[revPBE] Ba2B6O9(OH)4 (space group P21): volume = 10.8 Å³ per atom [lab value: volume 9.86 Å³/atom (296 K, diffraction)]
[r2SCAN+D3] antifluorite disodium sulfide (space group Fm-3m): volume = 22.4 Å³ per atom [lab value: volume 23.39 Å³/atom (diffraction)]
[revPBE] PbB4O7 (space group Pmn21): volume = 9.0 Å³ per atom [lab value: volume 8.58 Å³/atom (293 K, diffraction)]
[SCAN] alpha-P4S3 (space group Pnma): volume = 26.2 Å³ per atom [lab value: volume 24.29 Å³/atom (diffraction)]